DFT (r2SCAN) predicts that SnGeSi [#25] (uniaxially strained by -1.5% along [001]) has a mean density of states in a window of roughly ±0.4 eV centred on EF of 0.069 states/eV per atom, a strain energy per atom of 1.577 meV per atom and an axial stress under uniaxial loading (tensile positive) of -1.249 GPa.

vdW-DF-cx gives Sn4PtSe10 [P-3m1] (+3% uniaxial strain along [11-20], other dimensions held) a mean density of states in a window of roughly ±0.4 eV centred on EF of 0.116 states/eV per atom.

DFT (PBEsol) gives Ni2CdO4 [#227] (remark: doubtful: the average over energy may be far from the value at the Fermi level itself, and can even change the other way) a mean density of states in a window of roughly ±0.4 eV centred on EF of 0.531 states/eV per atom and a degree of spin polarisation around EF of 72.14 %.

DFT (r2SCAN) predicts that NiPd2Pt5Si8 [#6] has a mean density of states in a window of roughly ±0.4 eV centred on EF of 0.263 states/eV per atom.

LAK predicts that W4TaSi7 [Amm2] (at 4 GPa) has a mean density of states in a window of roughly ±0.4 eV centred on EF of 0.298 states/eV per atom.

DFT (r2SCAN) gives TaSiC2 [P3m1] (P3m1 order with 12% unlike pairs) (remark: doubtful: the average over energy may be far from the value at the Fermi level itself, and can even change the other way) a mean density of states in a window of roughly ±0.4 eV centred on EF of 0.203 states/eV per atom.

DFT (PBEsol) predicts that Hf2Ni3Si4 [Cmce] (+3% biaxial strain in the (001) plane) has a mean density of states in a window of roughly ±0.4 eV centred on EF of 0.419 states/eV per atom, a strain energy per atom of 23.88 meV per atom and a mean in-plane stress σ∥ (positive = tensile) of 9.181 GPa.

DFT (r2SCAN) predicts that SnIn6Au2 [#164] (P-3m1 ordered phase, 33% dissimilar pairs) (remark: doubtful) has a mean density of states in a window of roughly ±0.4 eV centred on EF of 0.316 states/eV per atom.

DFT (PBEsol) gives PdPt7GeSi7 [#6] (+1.5% strain along [001], no Poisson relaxation) a mean density of states in a window of roughly ±0.4 eV centred on EF of 0.277 states/eV per atom, a strain energy per atom of 2.734 meV per atom and an axial stress under uniaxial loading (tensile positive) of 3.972 GPa.

DFT (PBE) predicts that Nb2VCN2 [#12] (under 8 GPa) has a mean density of states in a window of roughly ±0.4 eV centred on EF of 0.503 states/eV per atom.

DFT (PBEsol) gives ZrNbRu2Si2 [Pm] a mean density of states in a window of roughly ±0.4 eV centred on EF of 0.621 states/eV per atom.

DFT-LDA gives FeZnAsCl [Cm] (+2.4% biaxial strain in the (001) plane) (remark: doubtful) a mean density of states in a window of roughly ±0.4 eV centred on EF of 0.922 states/eV per atom.

WC predicts that ZrHfGe2 [#59] has a mean density of states in a window of roughly ±0.4 eV centred on EF of 0.412 states/eV per atom.

PBE+D3(BJ) predicts that Pt3ZrSe8 [#10] (biaxially strained by -0.8% in the (001) plane) has a mean density of states in a window of roughly ±0.4 eV centred on EF of 0.254 states/eV per atom, a strain energy per atom of 1.105 meV per atom and a mean in-plane stress σ∥ (positive = tensile) of -1.041 GPa.

When Cr3Te4 (monoclinic, C2/m) is measured, the ordered moment is 2.68 μB (single crystal, for Cr, 3 K, field-dependent magnetization M(H)). optB88-vdW gives monoclinic Cr3Te4 (FM spin arrangement) a mean density of states in a window of roughly ±0.4 eV centred on EF of 0.473 states/eV per atom, a degree of spin polarisation around EF of 33.17 % and a max. atomic spin moment ms of 3.244 Bohr magnetons.

DFT (PBE) gives VTaN2 [#174] (uniaxially strained by -0.75% along [1-100]) a mean density of states in a window of roughly ±0.4 eV centred on EF of 0.246 states/eV per atom, a strain energy per atom of 0.772 meV per atom and an axial stress under uniaxial loading (tensile positive) of -2.976 GPa.